Compound, Symmetry, System, Functional, Remark, Result, experiment
WC-type MoP, -, -2% biaxial strain in the (0001) plane, PET-MAD-S 1.6 (machine-learned potential), -, "energy relative to the unstrained cell 12.42 meV/atom; mean in-plane stress, positive in tension -7.090 GPa", -
MnN, Fm-3m, -, hybrid DFT (HSE06), -, net magnetic moment 1.9 μB/atom, -
rock-salt YAs, -, -2.25% uniaxial strain along [001], DFT-PBE, -, "density of states within about 0.2 eV of the Fermi level 0.112 states/eV per atom; energy relative to the unstrained cell 7.417 meV/atom; uniaxial stress, positive in tension -4.438 GPa", -
ScAlO3, C2/m, -, DFT-PBE, doubtful, hole mass (harmonic mean over directions) 2.323 m_e, -
L10 PtZn, P4/mmm, -2% biaxial strain in the (001) plane, DFT (LDA), doubtful, "mean in-plane stress, positive in tension -4.748 GPa", -
LuY2Ni3Sb3, P3m1, "+2% uniaxial strain along [11-20], other dimensions held", DFT-PBE, -, mean distance to the nearest neighbour 2.721 Å; shortest distance from Sb to its first shell of neighbours 2.676 Å; longest distance from Sb to its first shell of neighbours 2.785 Å, -
FePd, R-3m, "-3% biaxial strain in the (10-10) plane, other dimensions held", WC, -, net magnetic moment 1.6 μB/atom, "unstrained Fe0.5Pd0.5 (alloy, Fm-3m): saturation moment per atom 1.604 μB"
TiMoSi4, F222, -2% uniaxial strain along [100], DFT-PBEsol, -, "density of states within about 0.2 eV of the Fermi level 0.348 states/eV per atom; energy relative to the unstrained cell 7.091 meV/atom; uniaxial stress, positive in tension -8.312 GPa", -
Fe9CoPtPd, Pm, -, DFT (LDA), -, density of states within about 0.4 eV of the Fermi level 0.890 states/eV per atom; spin polarisation near the Fermi level -40.59 %; largest spin moment on one atom 2.716 μB, -
TiSiC2, P63mc, +0.8% biaxial strain in the (11-20) plane, PET-MAD-S 1.6+D3(BJ) (machine-learned potential), -, "energy relative to the unstrained cell 1.802 meV/atom; mean in-plane stress, positive in tension 3.139 GPa", -
ordered Sn0.5Si0.25Ge0.25O2, Pmmm, +1% biaxial strain in the (001) plane, AM05, -, mean electron effective mass 0.16 m_e, -
SrAl2TiO6, P4/mmm, on the lattice of SrAl2ZrO6, r²SCAN+rVV10, -, hole mass (harmonic mean over directions) 0.675 m_e, -